Computed values

With PBE, we obtain for Sb substituting for Si (site 2 of 4) in SnSi4C5 (R3m) (1 in 12) (remark: doubtful) a calculated largest gap near EF of 0.608 eV.
Calculations on nevskite (BiSe) with PBE0 yield a calculated largest gap near EF of 0.786 eV and a calculated gap between the highest occupied and lowest unoccupied levels of 0.786 eV.
With HSE06@PBE, we obtain for neutral V_S in B1 MgS (32-site supercell) a calculated largest gap near EF of 1.902 eV and a calculated gap between the highest occupied and lowest unoccupied levels of 1.902 eV.
With SCAN, we obtain for Bi_Cd (site 2 of 2) in ordered Cd0.5Hg0.5S (Cm, #8) (25% Bi-doped) a calculated largest gap near EF of 0.997 eV and a calculated gap between the highest occupied and lowest unoccupied levels of 0.000 eV.
Calculations on neutral S_Te in Li3 Nb1 S2 Te2 (Cmm2, #35) (32-site supercell) with PBE yield a calculated largest gap near EF of 1.219 eV and a calculated gap between the highest occupied and lowest unoccupied levels of 1.219 eV.
With r2SCAN, we obtain for Se substituting for As (site 1 of 4) in Ga5PAs4 (Cm) (1 in 20) a calculated largest gap near EF of 1.100 eV and a calculated gap between the highest occupied and lowest unoccupied levels of 0.000 eV. When undoped Ga5PAs4 (alloy, F-43m) is measured, the band gap is 1.62 eV (300 K).
Calculations on Cd3 S3 Se2 Zn2 (Cm, #8) with PBEsol yield a calculated largest gap near EF of 0.969 eV and a calculated gap between the highest occupied and lowest unoccupied levels of 0.969 eV.
With LDA, we obtain for P_Si in diamond cubic Si (Fd-3m, #227) (1.85% P-doped) a calculated largest gap near EF of 0.419 eV and a calculated gap between the highest occupied and lowest unoccupied levels of 0.000 eV. Measurements on undoped Si (diamond cubic, Fd-3m) find a band gap of 1.17 eV (0 K, literature experimental gap versus temperature).
With WC, we obtain for Hf1 Mn1 O3 (R3c, #161) a calculated largest gap near EF of 1.840 eV and a calculated gap between the highest occupied and lowest unoccupied levels of 1.840 eV.
Calculations on Cd1 Cl4 Na2 (Pbam, #55) with HSE06@PBE yield a calculated largest gap near EF of 5.056 eV and a calculated gap between the highest occupied and lowest unoccupied levels of 5.056 eV.
With PBE, we obtain for Sc_Sr in H2 Sr1 (Fm-3m, #225) (on 1 of 16 sublattice sites) a calculated largest gap near EF of 0.515 eV and a calculated gap between the highest occupied and lowest unoccupied levels of 0.000 eV.
Calculations on Ba substituting for K in KCaCO3F (P-6m2) (1 in 4) with PBE yield a calculated largest gap near EF of 4.102 eV and a calculated gap between the highest occupied and lowest unoccupied levels of 0.000 eV.
With PBE, we obtain for Se_Cl (site 3 of 3) in Ag1 Cl5 Na4 (C2/m, #12) (on 1 of 15 sublattice sites) a calculated largest gap near EF of 2.153 eV and a calculated gap between the highest occupied and lowest unoccupied levels of 0.118 eV.
Calculations on a neutral Ge vacancy (6-fold site) in SnGeSiN4 (Cm) (28-atom cell) with vdW-DF yield a calculated largest gap near EF of 0.666 eV and a calculated gap between the highest occupied and lowest unoccupied levels of 0.000 eV.
With PBE, we obtain for neutral V_Ge in Ca1 Ge1 Sr1 (Pnma, #62) (24-site supercell) a calculated largest gap near EF of 0.411 eV and a calculated gap between the highest occupied and lowest unoccupied levels of 0.018 eV.
Calculations on K2 S7 Sb4 (C2/c, #15) with r2SCAN yield a calculated largest gap near EF of 1.765 eV and a calculated gap between the highest occupied and lowest unoccupied levels of 1.765 eV.
Calculations on Bi_Cd (next to 4 Br and 2 S) in Br1 Cd1 S2 Sb1 (C2/m, #12) (on 1 of 6 sublattice sites) with WC yield a calculated largest gap near EF of 1.254 eV and a calculated gap between the highest occupied and lowest unoccupied levels of 0.000 eV.
With HSEsol, we obtain for N substituting for C (site 3 of 5) in SiC (P3m1) (1 in 20) a calculated largest gap near EF of 1.943 eV and a calculated gap between the highest occupied and lowest unoccupied levels of 0.000 eV. When undoped SiC (phase not stated) is measured, the band gap is 3.0 eV (indirect, at low temperature).
With vdW-DF, we obtain for neutral V_O (site 6 of 6) in ordered Mg0.5Zn0.5O (P3m1, #156) (36-site supercell) a calculated largest gap near EF of 1.555 eV and a calculated gap between the highest occupied and lowest unoccupied levels of 1.555 eV. Experiment gives Mg0.5Zn0.5O (alloy) a band gap of 4.5 eV (film, metastable solid solution).
Calculations on Cs_K in Ag1 As1 K2 (Cmcm, #63) (on 1 of 16 sublattice sites) with HSE06@PBE yield a calculated largest gap near EF of 1.668 eV and a calculated gap between the highest occupied and lowest unoccupied levels of 1.668 eV.
With HSE06@PBE, we obtain for Mg1 Nb1 O6 Ta1 (P4_2nm, #102) a calculated largest gap near EF of 4.388 eV and a calculated gap between the highest occupied and lowest unoccupied levels of 4.388 eV.
With PBE, we obtain for Al1 La1 O4 Sr1 (I4mm, #107) a calculated largest gap near EF of 3.117 eV and a calculated gap between the highest occupied and lowest unoccupied levels of 3.117 eV.
Calculations on Cd3 S2 Se1 (P3m1, #156) with HSE06 yield a calculated largest gap near EF of 1.626 eV and a calculated gap between the highest occupied and lowest unoccupied levels of 1.626 eV.
With PBE, we obtain for neutral Li_i in Hf2 O8 Ti1 Zr1 (Pm, #6) (24-site supercell) (remark: doubtful) a calculated largest gap near EF of 3.582 eV and a calculated gap between the highest occupied and lowest unoccupied levels of 0.075 eV.